Simulation summary

Crystal & Symmetry & Case & Method & Result & experiment \\
\hline
ZrTiTa2Ir4Si4 & Pm & -1% biaxial strain in the (001) plane & PET-OMAD-S (machine-learned potential) & strain energy Es 3.536 meV atom⁻¹; average in-plane stress (tensile positive) -3.824 GPa & - \\
LaScB4C4 & P4/m & - & MS2 & electronic density of states near the Fermi level (within about 0.2 eV) 0.196 states/eV per atom & - \\
Co2Cl3I3 & Amm2 & - & rev-vdW-DF2 & reciprocal of the direction-averaged inverse hole effective mass 1.800 m_0 & - \\
Ca2RuSnO6 & P4/mmm & on the lattice of Pb2RuSnO6 & PBEsol & electronic density of states near the Fermi level (within about 0.2 eV) 0.330 states/eV per atom & - \\
Al & Im-3m & - & PBE & mass density 2.646 g/cm^3; avg. NN distance rNN 2.802 Å; a-axis length 3.235 Å; average distance from the Al site to its 8 nearest neighbors 2.802 Å & Al (cubic, Fm-3m): density 2.7 g/cm³ (293 K) \\
hcp Cu & - & - & vdW-DF-cx & volume per atom 11.5 Å3/atom & Cu (Fm-3m): volume 11.50 Å³/atom (diffraction) \\
tetragonal CNZr2 & #123 & - & PBEsol & volume per atom 12.2 Å3/atom & - \\
monoclinic ordered CoNiGe0.5Si1.5 & #6 & (100) in-plane biaxial strain of -4.5% & rSCAN & electronic density of states near the Fermi level (within about 0.2 eV) 0.372 states/eV per atom & - \\